Calculated properties

| crystal | space group | theory | remark | result | lab value |
|---|---|---|---|---|---|
| AlI₃ | No. 14 | B3LYP | it relaxed far from the starting structure | unit-cell edge length a 14.243 angstrom; b 10.312 angstrom; c 19.012 angstrom; ∠(a, c) 111.42 deg | - |
| chalcopyrite FeAgSe₂ | - | GGA-PBE | - | unit-cell edge length a 5.912 angstrom; c 11.039 angstrom | - |
| BaLiB₉O₁₅ | No. 167 | GGA-PBEsol | - | unit-cell edge length a 10.995 angstrom; c 17.183 angstrom | a = 10.982, c = 17.067 Å (diffraction) |
| Cs2MgGe3Se8 | P212121 | PBE0 | - | unit-cell edge length a 7.768 angstrom; b 13.754 angstrom; c 17.910 angstrom | a = 7.663, b = 12.724, c = 17.772 Å (293 K, diffraction, on the paper's own axes) |
| La3CuGeSe7 | P63 | rVV10 | - | unit-cell edge length a 10.853 angstrom; c 6.263 angstrom | a = 10.725, c = 6.133 Å (diffraction) |
| CuSO₄·5H₂O | No. 2 | SCAN | - | unit-cell edge length a 5.940 angstrom; b 6.009 angstrom; c 10.625 angstrom; lattice angle α 77.27 deg; ∠(a, c) 82.36 deg; γ 72.75 deg | a = 5.968, b = 6.096, c = 10.637 Å (single crystal, 100 K, single-crystal X-ray diffraction, on the paper's own axes) |
| NiO | No. 225 | rev-vdW-DF2 | - | unit-cell edge length a 4.162 angstrom | a = 4.177 Å (undoped) |
| hcp Cd | P63/mmc | HSE06+D3 | - | unit-cell edge length a 2.960 angstrom; c 5.390 angstrom | a = 2.98, c = 5.63 Å (hcp, 298 K) |
| layered perovskite Ti₂La₂O₇ | No. 4 | optB86b-vdW | - | unit-cell edge length a 7.788 angstrom; b 5.549 angstrom; c 13.038 angstrom; ∠(a, c) 98.62 deg | a = 7.81, b = 5.55, c = 13.02 Å (X-ray diffraction, on the paper's own axes) |
| HfAu3 | Pmmn | BEEF-vdW | - | unit-cell edge length a 4.879 angstrom; b 6.157 angstrom; c 4.992 angstrom | - |
| Fe₄PrP₁₂ | No. 204 | r2SCAN meta-GGA | - | unit-cell edge length a 7.796 angstrom | a = 7.815 Å (filled skutterudite) |
| LuLa₃Se₆ | No. 58 | BLYP | - | unit-cell edge length a 15.101 angstrom; b 18.168 angstrom; c 4.266 angstrom | a = 14.62, b = 17.574, c = 4.154 Å (single crystal, 193 K, single-crystal X-ray diffraction, on the paper's own axes) |